Calculated properties

1. ordered Si0.5Ge0.5BiTe3 in P31m: rev-vdW-DF2 Hill-averaged shear modulus GH 12.03 GPa, E_Hill 30.52 GPa, highest Γ-point phonon frequency of the simulation cell 387.3 cm⁻¹, ΔE_mix vs. P-31m SiBiTe3 and P-31m GeBiTe3 0.419 meV/atom, Voigt-Reuss-Hill Poisson ratio ν_VRH 0.269
2. Sc3RhGaAl2SnGe in Pm: r²SCAN ρ_calc 5.573 g/cm3, mean nearest-neighbour distance 2.664 angstrom, unit cell dimension a 6.789 angstrom, b 4.104 angstrom, length of lattice vector c 6.804 angstrom, β (conventional cell) 119.7 degrees
3. GeSiC(010) slab in Cm, 5.0 Å film: HSE electronic DOS in a window of about ±0.2 eV centered on the Fermi energy 0.267 states/eV per atom
4. L12 Fe3Pt in Pm-3m: r2SCAN+rVV10 electronic DOS in a window of about ±0.4 eV centered on the Fermi energy 0.843 states/eV per atom, DOS spin polarization near EF -75.08 %, highest spin magnetic moment among all atomic sites 3.080 Bohr magnetons [experiment: ordered moment 2.7 μB (for Fe)]
5. NbRh7 in Fm-3m, neutral Nb-on-Rh antisite (Nb_Rh) (next to 12 Rh), 32-atom cell: r2SCAN+rVV10+SOC electronic DOS in a window of about ±0.4 eV centered on the Fermi energy 0.957 states/eV per atom
6. MgY2Se3, film, in (001) orientation,, about 9 Å thick (on the ordered crystal's own axes): r²SCAN computed bandgap 0.0 eV
7. CdZn2Te3 in C2221, neutral Cd-on-Zn antisite (site 1 of 2), 24-atom cell, from the pure elements: r2SCAN+rVV10 E_form 0.1 eV
8. ScIrO4(001) slab in P21/c, 10.6 Å film: MS-PBEl electronic DOS in a window of about ±0.2 eV centered on the Fermi energy 0.578 states/eV per atom